Calculated properties

Formula & Space group & System & expt. & Method & Remark & Ionization energy [eV] \\
\hline
Ga2TeSe & P-3m1 & sheet, 3 layers & - & HSE06@PBE & doubtful & 5.49 \\
SnHfO3 & R-3 & sheet, 1 layer & - & LAK & - & 5.81 \\
β-N$_4$Si$_3$ (0001) surface & - & film thickness 4.4 Å & - & PBE0@PBE & - & 7.14 \\
tetragonal rutile O$_2$Sn (100) surface & - & film thickness 9.5 Å & O2Sn (rutile, P42/mnm): ionisation energy = 8.5 eV & HSE06@PBE & - & 9.40 \\
beta-Ge$_3$N$_4$ (0001) surface & P6$_3$/m & film thickness 4.7 Å & - & DFT-LDA & - & 6.37 \\
PbF4 & I4/mmm & sheet, 1 layer & - & r²SCAN+rVV10 & - & 11.09 \\
B$_2$NP (11$\bar{2}$0) surface & R3m & film thickness 8.7 Å & - & HSE06 hybrid DFT & - & 5.25 \\
ordered Zr$_{0.5}$Ti$_{0.5}$O$_2$ (100) surface & I$\bar{4}$m2 & film thickness 3.9 Å & - & HSE06 hybrid DFT & - & 8.24 \\